{"compound": "Ga2SeTe2", "system": "isolated sheet, lattice fixed to that of Sb2SeTe2", "method": "DFT-PBEsol", "remark": "doubtful", "density of states within about 0.2 eV of the Fermi level [states/eV per atom]": 0.670}
{"compound": "monoclinic Au3Cl6Li2", "space_group": "#12", "method": "DFT-PBE", "lattice constant a [Å]": 7.943, "lattice constant b [Å]": 6.921, "density [g/cm³]": 4.969, "β of the conventional cell [°]": 98.70}
{"compound": "tetragonal Ba3Hf2O9Zr", "space_group": "#123", "method": "DFT-PBEsol", "remark": "doubtful", "hole mass (harmonic mean over directions) [m_e]": 1.158}
{"compound": "monoclinic HfO8Ti3", "space_group": "#13", "system": "P2/c site ordering, fraction of unlike pairs = 50%", "method": "DFT-PBEsol", "energy of formation [eV/atom]": -3.25}
{"compound": "monoclinic GeO7Sc2Si", "space_group": "#8", "system": "(001) in-plane biaxial strain of -1.6%", "method": "r²SCAN+rVV10", "energy relative to the unstrained cell [meV/atom]": 3.764, "mean in-plane stress, positive in tension [GPa]": -3.161}
{"compound": "L12 CrPt3", "space_group": "Pm-3m", "method": "optB88-vdW", "lowest optical phonon at the zone centre (negative if imaginary) [cm⁻¹]": 115.3}
{"compound": "B2 AuMg", "system": "under uniaxial strain of +3.6% in the [001] direction", "method": "revPBE", "volume [Å³/atom]": 18.6, "experimental value": "unstrained AuMg (Pm-3m): volume = 17.31 Å³/atom (diffraction)"}
{"compound": "tetragonal GeHf2O8Si", "space_group": "#82", "system": "(110) in-plane biaxial strain of -2.4%", "method": "MACE-MPA-0 (machine-learned potential)", "volume [Å³/atom]": 10.0}
{"compound": "tetragonal Al7NiPt2Ru4", "space_group": "#99", "system": "under uniaxial strain of -2.4% in the [110] direction", "method": "MACE-MPA-0 (machine-learned potential)", "energy relative to the unstrained cell [meV/atom]": 6.405, "uniaxial stress, positive in tension [GPa]": -6.252}
{"compound": "Zn2STe", "space_group": "P63mc", "method": "DFT-PBEsol", "calculated smallest direct gap [eV]": 0.247}
{"compound": "monoclinic dicopper tin trisulfide", "system": "(001) in-plane biaxial strain of +1.2%", "method": "DFT-PBE", "volume [Å³/atom]": 20.9, "experimental value": "unstrained Cu2SnS3 (Cc): volume = 20.11 Å³/atom (diffraction)"}
{"compound": "rhombohedral Al2CdMgSc4", "space_group": "#166", "method": "DFT (LDA)", "energy of formation [eV/atom]": -0.36}
{"compound": "monoclinic AuCoSe4", "space_group": "#14", "system": "(001) in-plane biaxial strain of +2%", "method": "DFT-PBE", "lattice constant a [Å]": 6.637, "lattice constant b [Å]": 6.134, "lattice constant c [Å]": 5.961, "density [g/cm³]": 7.841, "mean distance to the nearest neighbour [Å]": 2.463, "shortest distance from Au to its first shell of neighbours [Å]": 2.570}
{"compound": "K2TaNbO6", "space_group": "P4/mmm", "method": "DFT (LDA)", "remark": "doubtful: it includes the strain energy of another functional's geometry", "energy relative to the Amm2 structure [meV/atom]": -1.77}
{"compound": "cubic C4VZr3", "space_group": "#221", "system": "(110) in-plane biaxial strain of +2%", "method": "DFT-r2SCAN", "density [g/cm³]": 6.182, "mean distance to the nearest neighbour [Å]": 2.311, "shortest distance from Zr to its first shell of neighbours [Å]": 2.311, "longest distance from Zr to its first shell of neighbours [Å]": 2.345, "strain normal to the (110) plane [%]": -0.969}
{"compound": "orthorhombic SSeZn2", "space_group": "#31", "method": "Stillinger-Weber (force field)", "volume [Å³/atom]": 21.4}